## MnIn2O4 [Fd-3m], +1.5% biaxial strain in the (001) plane
GGA-PBE results
softest optical mode frequency at q = 0 (negative if unstable): 76.07 1/cm

## PtTe2 (platinum ditelluride), atomically thin sheet, +4% biaxial strain in its plane
PET-OMAD-S (machine-learned potential) results
softest optical mode frequency at q = 0 (negative if unstable): 128.6 1/cm

## Fe7Co4Ni3 [P4/mmm, #123], -2.25% uniaxial strain along [001]
GGA-PBE results
average DOS within approximately ±0.4 eV of the Fermi level: 1.016 states/eV per atom
DOS spin polarization near EF: -66.66 %
maximum local spin moment: 2.709 Bohr magnetons

## PbTiO3 (lead titanium oxide) [Amm2, #38]
rev-vdW-DF2 results
formation enthalpy: -2.55 eV per atom
measured: PbTiO3 (P4mm): formation enthalpy -1195 kJ/mol (298 K)

## WTaC2 [P4/mmm, #123], on the lattice of NbTaC2
DFT-LDA results
average DOS within approximately ±0.2 eV of the Fermi level: 0.406 states/eV per atom
mean magnitude of the group velocity on the Fermi surface: 8.174 10⁵ m/s

## hexagonal diamond Si [P63/mmc], +0.5% uniaxial strain along [1-100]
GW (G0W0 from PBE) results
calculated direct band gap: 1.575 eV
measured: unstrained Si (Fd-3m): smallest direct gap 3.4 eV (298 K, at Γ)

## Pb2RuNbO6 [P4/mmm, #123]
GGA-PBEsol results
magnetic moment: 0.10 μB per atom

## α-Ti [P63/mmc]
AM05 results
bulk modulus B0: 119 GPa
measured: bulk modulus 107 GPa (hcp, polycrystal)

## PtCo2NiSi8 [C2/m, #12]
MACE-MPA-0 (machine-learned potential) results
bulk modulus B0: 164 GPa

## rock-salt gallium(III) nitride
HSE06+D3(BJ) results
calculated band-gap energy: 1.61 eV
measured: GaN (P63mc): band gap 3.5 eV (bulk)

## NbW2Mo2Si10 [Fmmm, #69], +1.6% biaxial strain in the (100) plane
GGA-PBEsol results
length of lattice vector a: 4.516 Å
lattice constant b: 8.013 Å
lattice constant c: 23.05 Å
volumetric mass density: 7.433 g/cm3
mean nearest-neighbour distance: 2.618 Å
shortest Mo–X distance (X in the first shell): 2.616 Å

## CdPbSSe [R3m, #160], on the lattice of MgPbSSe
PBE0 results
calculated direct band gap: 2.215 eV

## MoWSSe3 [P3m1, #156], +3% uniaxial strain along [0001], other dimensions held
DFT-LDA results
directionally averaged hole effective mass (harmonic mean): 1.034 m₀

## Fe3Sn [Fm-3m]
GGA-PBEsol results
mean atomic volume: 13.0 Å^3/atom
measured: Fe3Sn (P63/mmc): volume 13.98 Å³/atom (diffraction)

## W3MoO12 [Pmm2, #25], -1.5% biaxial strain in the (001) plane
GGA-PBEsol results
mean atomic volume: 13.7 Å^3/atom

## Si2N2O [Cmc21], +2% biaxial strain in the (001) plane
GGA-PBEsol results
mean atomic volume: 12.4 Å^3/atom
measured: unstrained Si2N2O (Cmc21): volume 11.81 Å³/atom (diffraction)

## IrCu3 [Cmmm, #65], at 8 GPa
DFT-LDA results
average DOS within approximately ±0.2 eV of the Fermi level: 0.514 states/eV per atom
mean magnitude of the group velocity on the Fermi surface: 5.325 10⁵ m/s

## Ba2RuNbO6 [P4/mmm, #123]
MS2 results
mean atomic volume: 13.5 Å^3/atom

## InGa2P2As [Imm2, #44], +2.4% uniaxial strain along [100], other dimensions held
HSE06@PBE results
calculated band-gap energy: 1.39 eV

## Al2SeS [Pmn2_1, #31]
MACE-MPA-0 (machine-learned potential) results
remark: doubtful: it relaxed to a cell whose proportions differ from the given one's by over 8%
mean atomic volume: 25.2 Å^3/atom

## LiBaB3S6 [Cc], +1% biaxial strain in the (001) plane
GGA-PBE results
remark: doubtful
directionally averaged hole effective mass (harmonic mean): 1.791 m₀

## L10 CoPd
LDA (VWN) results
average DOS within approximately ±0.2 eV of the Fermi level: 1.274 states/eV per atom
DOS spin polarization near EF: -76.12 %
maximum local spin moment: 1.868 Bohr magnetons
measured: CoPd (phase not stated): ordered moment 2 μB (for Co, neutron diffraction)

## Li2MnF6 [P42/mnm]
PET-OMat-S+D3(BJ) (machine-learned potential) results
bulk modulus B0: 56 GPa

## MgZnO2 [Pmc2_1, #26], +2% uniaxial strain along [100]
AM05 results
strain energy per atom: 1.575 meV atom⁻¹
stress along the uniaxial loading direction (positive for tension): 2.112 GPa

## MgZn5O6 [P-3m1, #164], -2% uniaxial strain along [11-20]
rigid-ion Morse (force field) results
strain energy per atom: 3.409 meV atom⁻¹
stress along the uniaxial loading direction (positive for tension): -6.070 GPa

## Re2MnO6 [P4_2/mnm, #136]
PBE+U results
maximum local spin moment: 4.560 Bohr magnetons

## SnGe [P6_3/mmc, #194]
GFN1-xTB (tight binding) results
remark: doubtful: it relaxed to a cell whose proportions differ from the given one's by over 8%
elastic Debye temperature θD: 244.1 K

## BN (boron nitride), atomically thin sheet
rSCAN results
ionisation energy: 6.10 eV

## SnGeSiS6 [Cc, #9], -2% biaxial strain in the (001) plane
HSE06@PBE results
calculated band-gap energy: 2.75 eV

## B1 hafnium monocarbide, -1.6% biaxial strain in the (001) plane
DFT-LDA results
average DOS within approximately ±0.2 eV of the Fermi level: 0.146 states/eV per atom

## TaNbO5 [Pmn2_1, #31], +2.4% biaxial strain in the (001) plane
PET-MAD-S 1.6 (machine-learned potential) results
strain energy per atom: 11.06 meV atom⁻¹
⟨σ∥⟩ (tension positive): 4.951 GPa

## NaCl (table salt), +1.5% uniaxial strain along [111]
GGA-PBEsol results
length of lattice vector a: 5.606 Å
volumetric mass density: 2.204 g/cm3
mean nearest-neighbour distance: 2.803 Å
shortest Cl–X distance (X in the first shell): 2.803 Å
first-shell Cl bond distance (max.): 2.803 Å
mean lateral strain ε_lat: -0.445 %
measured: unstrained NaCl (cubic, Fm-3m): a = 5.64 Å; unstrained NaCl (halite, Fm-3m): density 2.16 g/cm³ (298 K)